Simulation summary

We ran r2SCAN+rVV10 on Sc11Nb3O24 (P1) and found that its atomic volume is 11.3 Å3/atom.

We ran r²SCAN on monoclinic Cu2Ge3O8 (#12) and found that its atomic volume is 10.3 Å3/atom.

When rhombohedral BiHgO3 (#167) is calculated with r2SCAN+rVV10, the atomic volume is 14.6 Å3/atom.

In experiments on La2O2Te (I4/mmm), the volume is 22.26 Å³/atom (diffraction). When La2O2Te (I4/mmm) is calculated with HSE06+D3, the atomic volume is 21.2 Å3/atom.

When monoclinic La18Ni12O41 (#8) is calculated with r²SCAN, the atomic volume is 12.8 Å3/atom.

When tetragonal MgCdBr4 (#82) is calculated with HSE06, the atomic volume is 38.4 Å3/atom.

When hexagonal Zr2IrAl3 (#194) is calculated with PBEsol, the atomic volume is 16.7 Å3/atom.

We ran r²SCAN on BaGaN (Cmcm) and found that its atomic volume is 22.7 Å3/atom.

We ran r2SCAN+rVV10 on MnSb7As24Te48 (Cm) and found that its atomic volume is 31.0 Å3/atom.

We ran r2SCAN+rVV10 on orthorhombic SiSe (silicon monoselenide) (#53) and found that its atomic volume is 26.5 Å3/atom.

When cubic RuPt7 (#225) is calculated with r²SCAN, the atomic volume is 15.2 Å3/atom.

When hexagonal Nb4GaAlC2 (#187) is calculated with r²SCAN, the atomic volume is 14.5 Å3/atom.

When orthorhombic Ca2MgZn (#63) is calculated with r²SCAN, the atomic volume is 27.8 Å3/atom.

When orthorhombic MgWB (#63) is calculated with r²SCAN, the atomic volume is 13.4 Å3/atom.

When orthorhombic Y15SnSi16 (#35) is calculated with r²SCAN, the atomic volume is 21.7 Å3/atom.

We ran r2SCAN+rVV10 on monoclinic KLiF2 (#15) and found that its atomic volume is 13.8 Å3/atom.